crystal	symmetry	case	theory	remark	volume [Å³/atom]	experiment
Pb3Zr2SnO9	P4/mmm	at 3 GPa	PET-OMat-S (machine-learned potential)	-	14	-
AgCu₂Sn	Pm	-	LDA	-	15	-
Li₄TaIr₃O₈	R3̄m	-	PBEsol	-	10	-
LiI (lithium iodide)	P6₃mc	-	r²SCAN+D3(BJ)	-	32	LiI (Fm-3m): volume 27.00 Å³/atom (diffraction)
Cu₃Fe	Fm3̄m	-	MACE-MPA-0 (machine-learned potential)	-	12	-
VNbC₂	P6̄m2	at a pressure of 10 GPa	LDA	doubtful	10	-
Ti₄CN	P2/c	-	LDA	-	12	-
CaZn2P2	P-3m1	-	PET-MAD-S 1.6 (machine-learned potential)	-	19	volume 19.31 Å³/atom (diffraction)
HfSn₃O₈	P2/m	-	PBEsol	-	12	-
CoAl₇	Pmmm	+1.5% biaxial strain parallel to (001)	LDA	-	14	-
ReMoS₂Se₂	P3m1	-	LDA	-	18	-
CSi₇	Amm2	-	Tersoff (force field)	-	17	-
zinc-blende tin carbide	F4̄3m	-	PET-OMat-S (machine-learned potential)	-	16	-
α-quartz germania	-	-	PET-OMat-S (machine-learned potential)	-	14	volume 13.54 Å³/atom (298 K, diffraction)
Sn₂TiTaO₆	Pmm2	+1% biaxial strain parallel to (001)	SevenNet-l3i5 (machine-learned potential)	-	13	-
Na3OCl	Pm-3m	-	PBEsol	-	18	volume 18.18 Å³/atom (diffraction)
Ag3AuCu2Sn2	Amm2	at 20 GPa	PBEsol	-	15	-
ZrN (zirconium nitride)	P6₃/mmc	uniaxial strain ∥ [11̄00]: -3%	r2SCAN	-	12	unstrained ZrN (Fm-3m): volume 11.99 Å³/atom (diffraction)
3R-CuRhO₂	-	+3% biaxial strain parallel to (0001)	PBE	-	13	unstrained CuRhO2 (R-3m): volume 11.71 Å³/atom (diffraction)
ordered Al₀.₅Ga₀.₅As	P4̄m2	-1.6% biaxial strain parallel to (001)	PBEsol	-	22	-
Sn₃As₂	Pn3̄m	-	PBEsol	-	30	-
CsGdW₂O₈	C2/c	-	PBE+U	-	15	-
LaBi₂FeO₆	R3	at a pressure of 20 GPa	r2SCAN	-	13	-
CdSiO₃ (cadmium metasilicate)	Imm2	-	r2SCAN	-	10	CdSiO3 (P21/c): volume 12.62 Å³/atom (293 K, diffraction)